When Sb2NAs [P-4m2] is calculated with PW91, the E_form is 0.57 eV per atom. When IrRh2Co9 [P-62m] is calculated with DFT (PBE), the volume per atom is 12.0 Å3/atom. We ran r2SCAN meta-GGA on Nb2Cr2CN [P4mm] (-1.5% uniaxial strain along [100]) and found that its volume per atom is 11.2 Å3/atom. When Sn5Ge7 [C2] is calculated with DFT (PBEsol), the E_form is 0.11 eV per atom. When Ru5Ni3Ge4 [Pmm2] is calculated with r2SCAN meta-GGA (remark: doubtful: it includes the strain energy of another functional's geometry), the E_form is -0.04 eV per atom. We ran PET-OMat-S (machine-learned potential) on tin diselenide [Fd-3m] and found that its E_form is -0.35 eV per atom. Experimentally, SnSe2 (P-3m1) has a formation enthalpy of -124.7 kJ/mol (298 K). We ran DFT (PBEsol) on SbGaNAs [P3m1] and found that its density of states N(E) averaged over approximately EF ± 0.2 eV is 0.325 states/eV per atom. We ran DFT (PBEsol) on FeCoPtPd [Pmmm] (on the lattice of FeCoPtNi) and found that its mean NN distance is 2.543 Å and its Pd-site bond length averaged over the 12 nearest neighbours is 2.564 Å. We ran r2SCAN meta-GGA on tungsten dioxide [I4_1/amd] and found that its calculated band gap is 0.00 eV. When KAuC2N2 [R-3] is calculated with DFT (PBEsol), the E_form is -0.04 eV per atom. We ran DFT (PBE) on Ga3B2As4Sb [R3m] (+2% biaxial strain in the (0001) plane, other dimensions held) and found that its strain energy is 8.227 meV per atom and its average in-plane stress (σxx + σyy)/2 (tensile > 0) is 3.038 GPa. We ran r2SCAN meta-GGA on GeSi7 [R3] (+2.4% biaxial strain in the (0001) plane) and found that its density of states N(E) averaged over approximately EF ± 0.2 eV is 0.055 states/eV per atom, its strain energy is 12.99 meV per atom and its average in-plane stress (σxx + σyy)/2 (tensile > 0) is 4.458 GPa. We ran PET-OMAD-S+D3(BJ) (machine-learned potential) on LiCuO [I4/mmm] (+2.25% shear strain between [110] and [001]) and found that its strain energy is 0.368 meV per atom and its shear stress σs is 0.511 GPa. We ran DFT (PBE) on AlC [P63/mmc] and found that its density of states N(E) averaged over approximately EF ± 0.2 eV is 0.558 states/eV per atom and its mean Fermi speed is 5.026 10⁵ m/s. When Pt3Cd3Sn2 [Pm] (+2% uniaxial strain along [001]) is calculated with PET-OMAD-S (machine-learned potential), the volume per atom is 19.1 Å3/atom. When Cd3Hg3SeTe5 [Cm] is calculated with Stillinger-Weber (force field), the VRH shear modulus G is 17.68 GPa and the Young's modulus (Voigt–Reuss–Hill average) is 46.74 GPa. We ran MS2 on a sheet of Ga2SeS (+4.5% biaxial strain in its plane) (remark: doubtful) and found that its E_vac − E_CBM is 4.20 eV. When CrPd3Co2O6 [C2/m] (-0.75% biaxial strain in the (001) plane) is calculated with DFT (PBEsol), the lattice parameter a is 4.874 Å, the lattice constant b is 8.443 Å, the c-axis lattice parameter is 6.182 Å, the D_calc is 7.918 g/cm³, the mean NN distance is 1.918 Å and the shortest Cr–neighbor distance in the first coordination shell is 1.931 Å. When NiCu2 [I4/mmm] (+1.6% biaxial strain in the (001) plane) is calculated with DFT (PBE), the lattice parameter a is 2.579 Å, the c-axis lattice parameter is 10.49 Å, the D_calc is 8.843 g/cm³, the mean NN distance is 2.509 Å, the shortest Ni–neighbor distance in the first coordination shell is 2.509 Å and the d_max from Ni to its first coordination shell is 2.579 Å. We ran r2SCAN meta-GGA on IrNi3Si4 [Cc] (+1.6% uniaxial strain along [001]) and found that its calculated band gap is 0.00 eV. When Ge2ZrSnO6 [R3m] (+2% biaxial strain in the (10-10) plane, other dimensions held) is calculated with LAK, the strain energy is 8.226 meV per atom and the average in-plane stress (σxx + σyy)/2 (tensile > 0) is 4.905 GPa. When silica [I4_1/amd] (at 4 GPa) is calculated with DFT (PBEsol) (remark: without LO-TO splitting), the ω_max(Γ) is 936 1/cm. In experiments on SiO2 (P42/mnm) at ambient pressure, the highest zone-centre phonon is 966.2 cm⁻¹ (Raman). When CsLiClBr [R3m] (at 1 GPa) is calculated with r2SCAN meta-GGA, the calculated minimum direct band gap is 4.835 eV. When MgAg2 [Cmcm] is calculated with EAM (force field), the energy difference ΔE with respect to the Fd-3m phase is -31.79 meV per atom. We ran GFN1-xTB (tight binding) on β-Ga2O3 [C2/m] (+3% biaxial strain in the (100) plane, other dimensions held) and found that its strain energy is 14.16 meV per atom and its average in-plane stress (σxx + σyy)/2 (tensile > 0) is 5.997 GPa. When Ba4Mg3CoF16 [Cm] is calculated with r2SCAN meta-GGA, the magnetic moment per atom is 0.12 Bohr magnetons per atom. We ran DFT (PBEsol) on Zn2STe [R3m] (+1.6% biaxial strain in the (0001) plane) and found that its lattice parameter a is 4.111 Å, its c-axis lattice parameter is 19.67 Å, its D_calc is 5.025 g/cm³, its mean NN distance is 2.414 Å, its shortest Zn–neighbor distance in the first coordination shell is 2.313 Å and its d_max from Zn to its first coordination shell is 2.623 Å. We ran DFT (PBEsol) on Sc2InAlN4 [Pmmm] and found that its transverse elastic wave velocity in the polycrystal is 5.138 km/s and its θD^el is 764.2 K. When ScInAlN3 [P3m1] (-0.5% biaxial strain in the (0001) plane) is calculated with WC, the strain energy is 0.919 meV per atom and the average in-plane stress (σxx + σyy)/2 (tensile > 0) is -2.500 GPa. We ran r2SCAN meta-GGA on CoTiO3 [R-3] (+3% biaxial strain in the (10-10) plane) and found that its maximum atom-resolved spin moment is 2.550 μB. In experiments on CoTiO3 (R-3), the ordered moment is 3.08 μB (for Co, at 1.5 K, by neutron diffraction, on a powder). We ran DFT (PBEsol) on LiScTaS4 [P2/m] and found that its D_calc is 4.656 g/cm³, its mean NN distance is 2.479 Å, its lattice parameter a is 6.078 Å, its lattice constant b is 3.472 Å, its c-axis lattice parameter is 6.365 Å and its conventional-cell β is 106.5 °. We ran r2SCAN meta-GGA on SnTaSeTe3 [P3m1] and found that its calculated band gap is 0.00 eV.